First-principles data

According to DFT (PBE), ZrTi₃O₈ (space group I4̄2m, No. 121) has a formation energy from the elements of -3.04 eV/atom.
At the DFT (PBEsol) level, neutral O in an interstitial position in HfNbN₂ (space group P3m1, No. 156) (36-atom host supercell) shows a largest host-atom relaxation distance of 0.224 Å.
At the DFT-LDA level, Hf substituting for Y in YAgF₄ (space group R3̄m, No. 166) (sublattice concentration 1/4) (remark: doubtful: it includes the strain energy of another functional's geometry) shows a ΔE_sub of 2.68 eV.
At the DFT (PBEsol) level, a neutral W vacancy in cubic sodium tungstate (56-atom host supercell) shows a total spin moment per cell of 6 μ_B and a maximum atom-resolved spin moment of 1.317 μ_B.
At the PET-OMAD-S (machine-learned potential) level, B₆N₃Sb₂P (space group P31m, No. 157) shows a volume of 10.6 Å³/atom.
According to DFT (PBEsol), HgZnS2 (space group P3m1) has a cell parameter a of 3.953 Å and a lattice parameter c of 13.14 Å.
At the HSE06@PBE level, Al₄GeO₈ (space group C2/m, No. 12) shows a calculated band gap Eg of 5.91 eV.
According to DFT (PBE), a neutral Ga vacancy in Be₄ReGa (space group F4̄3m, No. 216) (24-atom host supercell) has a DOS near EF (about ±0.4 eV) of 0.406 states/eV per atom.
At the DFT-LDA level, a 2D sheet of berndtite (tin disulfide) (space group P3̄m1, No. 164) (4-layer slab) shows an IP of 6.79 eV. As measured, SnS2 (P-3m1) has an ionisation energy of 6.44 eV (single crystal, 300 K, slight surface contamination, possible band bending, XPS).
At the optB86b-vdW level, 3R-MoS2 (space group R3m) shows a calculated smallest direct gap of 1.777 eV.
According to rVV10+SOC, a 2D sheet of InSbSeTe₂ (space group R3m, No. 160) (1 monolayer) (remark: doubtful) has an IP of 5.19 eV.
According to PBE+D3, Sr3Ca3Au2Zn2 (space group Amm2) has a DOS near EF (about ±0.4 eV) of 0.710 states/eV per atom.
At the r2SCAN meta-GGA level, Cs₂Pb₂I₅Br (space group I4/mmm, No. 139) shows a volume of 49.3 Å³/atom.
According to rev-vdW-DF2, a 2D sheet of α-germanium monosulfide (1 monolayer) has an IP of 5.22 eV. Experimentally, GeS (orthorhombic (GeS-type, Pnma)) has an ionisation energy of 5.7 eV (photoemission).
According to DFT-LDA, Zn₆GaAl₃O₁₂ (space group Cm, No. 8) (remark: doubtful: it includes the strain energy of another functional's geometry) has a formation energy from the elements of -2.29 eV/atom.
At the r2SCAN meta-GGA level, In substituting for Pb (4-fold site) in PbZnSSe (space group P3m1) (1 in 8) (remark: doubtful) shows a total spin moment per cell of 0.222 μ_B and a maximum atom-resolved spin moment of 0.023 μ_B.